Simulation summary

PET-OMAD-S (machine-learned potential) gives CuGaO2 [I-42d] an atomic volume of 11.6 Å3/atom. As measured, CuGaO2 (R-3m) has a volume of 11.32 Å³/atom (diffraction).

PET-OMAD-S (machine-learned potential) gives half-Heusler ZrIrSb an atomic volume of 20.8 Å3/atom.

GGA-PBEsol predicts that SrMgAu2In2 [P-3m1] has an atomic volume of 23.6 Å3/atom.

PET-OMAD-S (machine-learned potential) predicts that Ta4NbW5 [P4/mmm] has an atomic volume of 16.5 Å3/atom.

GGA-PBEsol gives Li5AuCu4 [Cmmm, #65] an atomic volume of 13.1 Å3/atom.

HSE gives NaCu3O2 [P-3m1] an atomic volume of 16.5 Å3/atom.

SCAN0 gives wurtzite indium arsenide [P6_3mc, #186] (-1.6% axial strain in the [0001] direction) an atomic volume of 27.4 Å3/atom. Measurements on unstrained InAs (F-43m) find a volume of 27.79 Å³/atom (diffraction).

TPSS gives B4P2BiSb [P-4m2, #115] an atomic volume of 15.2 Å3/atom.

EAM (force field) predicts that WMo2 [P4/nmm, #129] has an atomic volume of 15.8 Å3/atom.

rev-vdW-DF2 gives Ti2RuZn [P4/mmm, #123] (-1% axial strain in the [001] direction) an atomic volume of 14.7 Å3/atom.

r²SCAN predicts that CaCuAgSi2 [I-4m2, #119] has an atomic volume of 17.6 Å3/atom.

DFT-LDA predicts that nickel germanide (NiGe) [P4/nmm, #129] has an atomic volume of 12.6 Å3/atom. In experiments on NiGe (Pnma), the volume is 13.40 Å³/atom (diffraction).

HSE gives CaAu2InS4 [I-42m, #121] an atomic volume of 21.9 Å3/atom.

r2SCAN+rVV10 gives RhCu2Zn3 [P4/mmm] an atomic volume of 12.6 Å3/atom.

r²SCAN predicts that Zr5GeTa2C2 [I4/mmm, #139] has an atomic volume of 18.0 Å3/atom.

optPBE-vdW predicts that TaVMo2 [Cmmm] has an atomic volume of 15.9 Å3/atom.

PET-MAD-S 1.6 (machine-learned potential) predicts that Sr2CN2BrI [Cm] has an atomic volume of 25.6 Å3/atom.

r²SCAN gives Ca2MgNP [P4/mmm, #123] an atomic volume of 18.7 Å3/atom.

GGA-PBEsol predicts that cubic sodium antimonide (+0.5% axial strain in the [001] direction) has an atomic volume of 25.7 Å3/atom. When unstrained Na3Sb (P63/mmc) is measured, the volume is 29.48 Å³/atom (diffraction).

HSE gives Cu2CdSnSe3S [Cm] an atomic volume of 24.0 Å3/atom.

HISS predicts that Nb3W5 [Cmmm] has an atomic volume of 16.3 Å3/atom.

MACE-MPA-0 (machine-learned potential) gives Rb2MnI4 [I4/mmm, #139] (-2.25% biaxial strain parallel to (001)) an atomic volume of 43.7 Å3/atom.

HISS+SOC predicts that Sr2NiCuSb2 [P-6m2] (+2.4% biaxial strain in the (0001) plane) has an atomic volume of 26.6 Å3/atom.

HSE predicts that HfNiP [P-6m2, #187] has an atomic volume of 14.3 Å3/atom.